Computed values

## K5Ca2Bi3 [I4/mmm]
PET-OMAD-S (machine-learned potential) results
ΔHf: -0.55 eV/atom

## LiSbO2 [P4mm], two-dimensional crystal, 2 layers thick
rev-vdW-DF2 results
mean nearest-neighbour (NN) spacing: 1.993 angstrom
distance between the outermost atomic planes: 5.807 angstrom
mean interlayer distance: 4.325 angstrom

## AuAlAsBr [Cc], (010) facet, slab thickness = 9.1 Å
DFT (PBEsol) results
valence band maximum below the vacuum level: 5.30 eV

## InGaAsSb [R3m]
DFT (LDA) results
density of states within about 0.4 eV of the Fermi energy: 0.116 states/eV per atom

## ordered In0.5Ga0.5Te [Pm], neutral Ga vacancy defect (VGa) (site 3 of 3), 24-atom supercell, referenced to the pure elements
DFT (PBEsol) results
remark: doubtful
formation enthalpy: 0.10 eV

## NaZnSb (sodium zinc antimonide) [P4/nmm]
DFT (PBE) results
cell parameter a: 4.463 angstrom
unit cell dimension c: 7.488 angstrom
crystal density: 4.679 g cm⁻³
mean nearest-neighbour (NN) spacing: 2.941 angstrom
minimum distance between any two atoms: 2.787 angstrom
measured: a = 4.42, c = 7.478 Å (tetragonal PbClF (Cu2Sb) type, single crystal, 173 K, single-crystal X-ray diffraction)

## zinc-blende cadmium monosulfide
PET-MAD-S 1.6+D3(BJ) (machine-learned potential) results
atomic volume: 25.0 Å³/atom
measured: volume = 24.81 Å³/atom (diffraction)

## beta-Si3N4 [P63/m], neutral N interstitial, 28-atom cell
DFT (PBE) results
net magnetic moment of the simulation cell (spin only): 1 μB
maximum local spin moment: 0.740 μB

## SrCaNbTiO6 [Pmmm]
r2SCAN+rVV10 results
remark: doubtful: it includes the strain energy of another functional's geometry
ΔHf: -3.34 eV/atom

## Al4C2Si [R-3m], (11-20) surface, 8.9 Å film
PBE+D4 results
remark: doubtful: it includes the strain energy of another functional's geometry
specific surface energy: 1.44 J m-2

## In3GaPAs3 [Pm]
PET-OMat-S (machine-learned potential) results
atomic volume: 27.3 Å³/atom

## PbFCl-type CaFCl, Sr dopant on a Ca site (SrCa), site fraction 1/8
PBE0@PBE results
computed largest Eg near the Fermi energy: 8.166 eV
computed energy gap between occupied and unoccupied states: 8.166 eV

## Cd4Te3Se [P63mc]
DFT (r2SCAN) results
remark: doubtful: it includes the strain energy of another functional's geometry
ΔHf: -0.60 eV/atom

## ScAl2N3 [P-3m1], C substituting for N (next to 1 Al and 4 Sc), 1 in 18
BLYP results
remark: doubtful: it includes the strain energy of another functional's geometry
substitution energy: 4.55 eV

## ordered Ge0.2Si0.8C [Cm]
DFT (PBE) results
cell parameter a: 10.39 angstrom
cell parameter along the b axis: 3.136 angstrom
unit cell dimension c: 7.674 angstrom

## MoReS4, neutral S vacancy defect (VS) (next to 1 Mo and 2 Re) in a sheet, cell size N_atoms = 36
DFT (r2SCAN) results
remark: doubtful
density of states within about 0.4 eV of the Fermi energy: 0.301 states/eV per atom

## In5GaAl2N8 [Pm]
DFT (PBE) results
avg. distance from Ga to its 4 NNs: 2.000 angstrom
avg. distance from In to its 4 NNs: 2.168 angstrom

## LaIrSi3 [I4mm], (100) surface, 6.4 Å film
DFT (PBEsol) results
mean nearest-neighbour (NN) spacing: 2.513 angstrom
film thickness (nucleus to nucleus): 4.381 angstrom
minimum distance between any two atoms: 2.308 angstrom

## Ca4OF6 [P42/nmc]
DFT (LDA) results
atomic volume: 13.9 Å³/atom

## InGa2PAs2 [P3m1], S substituting for As (next to 1 Ga and 3 In), 12.5% S
DFT (PBE) results
cell parameter a: 4.118 angstrom
unit cell dimension c: 10.10 angstrom
average distance from the impurity site to the 4 nearest atoms: 2.599 angstrom
ΔV_atom/V_atom: 0.273 %

## MgCd2ZnS3O [Pm]
DFT (PBE) results
crystal density: 4.044 g cm⁻³
mean nearest-neighbour (NN) spacing: 2.252 angstrom
cell parameter a: 6.452 angstrom
cell parameter along the b axis: 3.956 angstrom
unit cell dimension c: 6.864 angstrom
β (conventional cell): 90.35 deg

## antifluorite Na2Se [Fm-3m], (110) surface, 14.5 Å film
HSE06@PBE results
conduction band minimum below the vacuum level: 2.49 eV

## NbW6 [C2/m], (110) facet, slab thickness = 8.8 Å
PET-OMat-S (machine-learned potential) results
specific surface energy: 3.35 J m-2

## Al6P2AsSb3 [Pmm2], neutral Al vacancy defect (VAl) (site 1 of 6), 24-atom supercell, referenced to the pure elements
MACE-MPA-0 (machine-learned potential) results
formation enthalpy: 4.08 eV

## Lu2FeAl3 [R-3m], neutral Al vacancy, 24-atom cell
DFT (PBE) results
mean radial displacement of the defect's first coordination shell (positive outward): 0.002 angstrom
maximum atomic displacement in the host lattice: 0.131 angstrom

## ordered NiGe0.625Si0.375 [Pm], Cu dopant on a Ge site (CuGe) (site 5 of 5), site fraction 1/10
PET-OMat-S (machine-learned potential) results
substitution energy: 0.97 eV

## α-quartz SiO2 [P3221], (0001) surface, 7.3 Å film
DFT (PBEsol) results
conduction band minimum below the vacuum level: 4.92 eV
measured: SiO2 (amorphous): electron affinity = 0.9 eV (298 K)

## 3C-carborundum, (110) facet, d_slab = 15.4 Å, hydrogen termination
DFT (PBE) results
conduction band minimum below the vacuum level: 3.40 eV

## HfZr3Ni7Ge6 [R-3m]
SevenNet-l3i5 (machine-learned potential) results
atomic volume: 14.3 Å³/atom

## Na2BrF [P4/mmm], (110) facet, slab thickness = 5.6 Å
DFT (PBE) results
valence band maximum below the vacuum level: 6.87 eV

## MoSi2C3 [Imm2]
DFT (PBE) results
ΔHf: 0.22 eV/atom

## ordered Hg0.5Zn0.5S [P6_3mc], (10-10) facet, slab thickness = 6.8 Å
DFT (PBEsol) results
conduction band minimum below the vacuum level: 4.58 eV